Formula, Symmetry, Case, Functional, Volume [Å³/atom], lab value
GdCrO3, Pnma, -, GGA-PBE, 11.3, volume 11.13 Å³/atom (diffraction)
BaAg2Cd(PO4)2, C2/m, no spin, r2SCAN meta-GGA, 13.6, -
CdAl2SeS3, Pc, -, r2SCAN meta-GGA, 23.8, -
YScPt2, Pmn2_1, -, r2SCAN meta-GGA, 20.3, -
CsBaSrReO6, Pc, -, r2SCAN meta-GGA, 16.2, -
RbTlSn2Po6, P1, -, r2SCAN meta-GGA, 43.3, -
Tl2AgAsS4, I-42m, -, r²SCAN+rVV10, 24.4, -
SrEuNBr, P6_3mc, -, r2SCAN meta-GGA, 23.5, -